DFT results

We ran r2SCAN on Pt3Ge2 (Cmcm) and found that its average volume per atom is 16.2 Å^3/atom. Experiment gives Pt3Ge2 (Pnma) a volume of 15.83 Å³/atom (diffraction).

When Cs2Cu2ThS4 (C2/m) is calculated with an optimally tuned hybrid with spin-orbit coupling, the computed energy gap is 2.54 eV.